Simulation summary

Within PBEsol, vacancy-ordered double perovskite rubidium hafnium chloride (space group #225) is found to have a calculated Eg (direct) of 3.978 eV.
Li3Te4VO12 (space group #1) was studied in r2SCAN, where its calculated Eg (direct) equals 2.141 eV.
Experiment gives GaAl3N4 (alloy, P63mc) a band gap of 5.2 eV (film, doped, 295 K, photoluminescence). GaAl3N4 (space group P-4m2) was studied in HSE06@PBE, where its calculated Eg (direct) equals 4.625 eV.
Within r2SCAN0, ZrSnS3Se (space group P3m1) is found to have a calculated Eg (direct) of 2.998 eV.
When SiC (3C, F-43m) at ambient pressure is measured, the smallest direct gap is 6.0 eV (298 K). 3C-silicon carbide (4 GPa) was studied in PBEsol+D3(BJ), where its calculated Eg (direct) equals 4.494 eV.
As measured, unstrained MoTe2 (P63/mmc) has a smallest direct gap of 1.06 eV (spectroscopic ellipsometry). alpha-molybdenum ditelluride (+2% biaxial strain parallel to (0001), zero out-of-plane strain) was studied in GW (G₀W₀@LDA), where its calculated Eg (direct) equals 1.221 eV.
Within HSE06, hafnium germanate (space group #115) (same cell size and shape as HfTiO4) is found to have a calculated Eg (direct) of 2.320 eV.
ordered Sn0.2Si0.3Ge0.5 (space group #119) was studied in HSE06, where its calculated Eg (direct) equals 0.685 eV.
Within HSE06@PBE, Pb5Ge3O8 (space group Cm) (-3% biaxial strain in the (010) plane) is found to have a calculated Eg (direct) of 1.683 eV.
When unstrained FeF2 (P42/mnm) is measured, the ordered moment is 4.05 μB (for Fe, at a low temperature). Within r2SCAN0, rutile ferrous fluoride (space group #136) (-1% uniaxial strain parallel to [100]) is found to have a calculated Eg (direct) of 4.867 eV and a largest local magnetic moment (spin contribution) of 3.760 μ_B.
Within HSE06@PBE, ordered Na0.25Li0.75H (space group #47) ((100) biaxial strain, ε = -0.75%) is found to have a calculated Eg (direct) of 4.550 eV.
Within rev-vdW-DF2, ordered W0.75Mo0.25Te2 (space group #187) (+3% biaxial strain parallel to (0001), zero out-of-plane strain) is found to have a calculated Eg (direct) of 0.682 eV.